DFT results

| Formula | Space group | Method | Result | experiment |
|---|---|---|---|---|
| C₁₄H₁₀MnN₆Ni | No. 12 | r²SCAN+rVV10 | largest spin moment within a sphere 4.16 μB | - |
| CeCo₅P₃ | No. 62 | DFT-r2SCAN | largest spin moment within a sphere 1.54 μB; best other order less best altermagnet -18 meV per magnetic atom | - |
| RbCe₂Se₃ | No. 194 | r²SCAN+rVV10 | largest spin moment within a sphere 1.06 μB | - |
| CuCrF₅ | No. 15 | r²SCAN+U | largest spin moment within a sphere 2.40 μB; best other order less best altermagnet -6.6 meV per magnetic atom | - |
| Y2ScGa | P4/mmm | DFT-r2SCAN | largest spin moment within a sphere 0.83 μB | - |
| Ti4V | P-1 | DFT-r2SCAN | largest spin moment within a sphere 1.59 μB | - |
| FeWO₄ | No. 60 | r²SCAN+U | largest spin moment within a sphere 3.47 μB; mean spin splitting in the top 1 eV of filled states 0.004 eV; mean spin splitting in the bottom 1 eV of empty states 0.023 eV; best other order less best altermagnet 0.1 meV per magnetic atom | FeWO4 (P2/c): ordered moment = 4.75 μB (for Fe, 30 K, neutron powder diffraction) |
| Ba₃MnN₃ | No. 176 | DFT-r2SCAN | largest spin moment within a sphere 0.96 μB | - |
| CuMn₂(PO₄)₃ | No. 2 | r²SCAN+U | largest spin moment within a sphere 3.29 μB | - |
| MgFe₂B₄ | No. 71 | DFT-r2SCAN | largest spin moment within a sphere 2.09 μB | - |
| Na4Y3CrS8 | R-3m | DFT-r2SCAN | largest spin moment within a sphere 2.90 μB | - |
| Ru₂MnSn | No. 123 | DFT-r2SCAN | largest spin moment within a sphere 3.68 μB | Ru2MnSn (Fm-3m): ordered moment = 3.4 μB (for Mn, 15 K, neutron powder diffraction) |
| V3SiS6 | P63/mcm | DFT-r2SCAN | largest spin moment within a sphere 1.57 μB; mean spin splitting in the top 1 eV of filled states 0.016 eV; mean spin splitting in the bottom 1 eV of empty states 0.009 eV; best other order less best altermagnet 0.9 meV per magnetic atom | - |
| Cu₂Cr₃NbS₈ | No. 53 | DFT-r2SCAN | largest spin moment within a sphere 2.73 μB; best other order less best altermagnet -9.6 meV per magnetic atom | - |
| NbV₄Cr₅ | No. 123 | DFT-r2SCAN | largest spin moment within a sphere 1.86 μB | - |
| La₃Fe₂Sn₇ | No. 65 | DFT-r2SCAN | largest spin moment within a sphere 2.45 μB | - |
| Na₃Ca₂WO₆ | No. 12 | r²SCAN+U | largest spin moment within a sphere 0.44 μB | - |
| BaFeNiAs₂ | No. 119 | DFT-r2SCAN | largest spin moment within a sphere 2.73 μB | - |
| MnGeI₄ | No. 12 | r²SCAN+U+rVV10 | largest spin moment within a sphere 4.63 μB | - |
| ordered ScIn₀.₅Ga₀.₅ | No. 123 | DFT-r2SCAN | largest spin moment within a sphere 0.29 μB | - |
| Cs₃OsCl₇ | No. 127 | r²SCAN+rVV10 | largest spin moment within a sphere 1.20 μB; best other order less best altermagnet -4.8 meV per magnetic atom | - |
| Ca7RhN6 | Ibam | DFT-r2SCAN | largest spin moment within a sphere 0.99 μB | - |
| ZrTi₂Fe₄As₄ | No. 6 | DFT-r2SCAN | largest spin moment within a sphere 2.62 μB | - |
| Co₃CuAl₄ | No. 123 | DFT-r2SCAN | largest spin moment within a sphere 0.68 μB | - |